MgCdGe2As4 in I-4, +1% uniaxial strain along [100] by hybrid DFT (HSE06) => calculated Eg^dir 0.992 eV, ΔE vs. the undeformed cell 0.471 meV/atom, uniaxial stress (tension positive) 0.610 GPa
Ba3Sc2Cu2O5S2 in I4/mmm, under uniaxial strain of -2.25% in the [001] direction by hybrid DFT (HSE06) => calculated Eg^dir 2.966 eV; vs measured: unstrained Ba3Sc2Cu2O5S2 (I4/mmm): band gap 3.24 eV (powder, diffuse reflectance)
RbTaSCl4 in C2, -1% isotropic strain within the (010) plane by hybrid DFT (HSE06) => calculated Eg^dir 3.619 eV
MgAl2GeN4 in I-42m by DFT (PBEsol) => calculated Eg^dir 3.276 eV
CsRbLiInH6 in P3m1, +1.6% isotropic strain within the (0001) plane by hybrid DFT (HSE06) => calculated Eg^dir 2.657 eV
Cd2HgSTe2 in P3m1 by HISS => calculated Eg^dir 0.719 eV
HfZrPtS6 in P3m1 by hybrid DFT (HSE06) => calculated Eg^dir 2.059 eV
AgLiTe in Pnma by HISS => calculated Eg^dir 1.945 eV
ZnGeS2 in P3m1, using the ZnGeSe2 cell parameters by revM06 => calculated Eg^dir 3.725 eV
Cu2B2S3Se in C2, +1% isotropic strain within the (001) plane by DD-RSH-CAM => calculated Eg^dir 2.969 eV
In5AlSb6 in P3m1 by hybrid DFT (HSE06) => calculated Eg^dir 0.513 eV
SrZrF6 (strontium hexafluorozirconate) in Fm-3m by AM05+SOC => calculated Eg^dir 7.021 eV
Al4NP3 in Amm2 by r2SCAN0 => calculated Eg^dir 1.398 eV
NaAsSe2 in R-3m by rSCAN => calculated Eg^dir 1.544 eV; vs measured: NaAsSe2 (Pc): band gap 1.75 eV (powder, optical absorption edge)
Al2CO in R-3m, +1.5% biaxial strain in the (10-10) plane by PBE0 => calculated Eg^dir 2.256 eV
Rb2AuH5 in I4mm, +1.2% isotropic strain within the (001) plane by LMBJ => calculated Eg^dir 2.832 eV
KZnSb in P-6m2 by hybrid DFT (HSE06) => calculated Eg^dir 1.222 eV
Cs2ZrF6 (cesium hexafluorozirconate) in P-3m1 by vdW-DF-C09 => calculated Eg^dir 6.821 eV
CaIrO3-type magnesium metagermanate by DSH => calculated Eg^dir 6.080 eV; vs measured: MgGeO3 (Pbca): optical gap 5.68 eV (polycrystal, 295 K, diffuse reflectance)
tetragonal LaVO4 in I41/amd by BEEF-vdW => calculated Eg^dir 3.006 eV
ordered Ga0.5Al0.5As in C2/m by HLE16 => calculated Eg^dir 1.153 eV
Ga2AlN3 in P3m1, under uniaxial strain of +1% in the [0001] direction by DFT-LDA => calculated Eg^dir 2.297 eV; vs measured: Ga2AlN3 (alloy, P63mc): band gap 4.09 eV (film, photoluminescence peak)
YZrTaO6 in P42nm by ωB97X => calculated Eg^dir 10.30 eV
SrS (strontium sulfide) in R3m by hybrid DFT (HSE06) => calculated Eg^dir 4.064 eV; vs measured: SrS (NaCl structure, Fm-3m): smallest direct gap 4.83 eV (2 K, at X)
KAlTe2 in I4/mcm by B3PW91 => calculated Eg^dir 2.999 eV
BaAlGaB2O7 in R3, -1.2% uniaxial strain along [11-20] by hybrid DFT (HSE06) => calculated Eg^dir 6.150 eV
In3GaP3As in Pm, -1.5% biaxial strain in the (001) plane by DFT (PBEsol) => calculated Eg^dir 0.416 eV
Mg6HfO8 in Fm-3m by r2SCAN+D3(BJ) => calculated Eg^dir 5.466 eV
MgZn5S4Se2 in P3m1, using the CdZn5S4Se2 cell parameters by HSE12+SOC => calculated Eg^dir 2.914 eV
TlInMo2O8 in P-3m1 by rev-vdW-DF2+U => calculated Eg^dir 4.394 eV
YLuPBiO8 in I-4m2 by DFT (r2SCAN) => calculated Eg^dir 1.765 eV
CaCdSn3O8 in Cm by B3LYP => calculated Eg^dir 4.011 eV